First-principles data

Task: estimate the r2SCAN result for TiCa2O4 in Fddd.
Answer: formation energy -3.34 eV/atom

Q: What does r2SCAN give for Mn3Cr2O8 in R-3m?
A: The formation energy is -1.98 eV/atom.

Task: estimate the r2SCAN result for Ba7MnHgGe in P4/nmm.
Answer: formation energy -0.28 eV/atom

Task: estimate the r2SCAN result for silver metaniobate in R3c.
Answer: formation energy -2.08 eV/atom

Q: What does r2SCAN give for BiPd2Gd2 in P4/mbm?
A: The formation energy is -0.89 eV/atom.

Q: What does HSE06 give for rhombohedral yttrium oxide fluoride in R-3m?
A: The formation energy is -4.05 eV/atom.
Experimentally, YOF (R-3m) has a formation enthalpy of -1235 kJ/mol (powder, 298 K, oxide melt drop solution calorimetry).

Q: What does r2SCAN give for orthorhombic dichromium boride?
A: The formation energy is -0.22 eV/atom.

Q: What does r2SCAN+U give for Li2Fe2(SO4)2F3 in R3?
A: The formation energy is -2.04 eV/atom.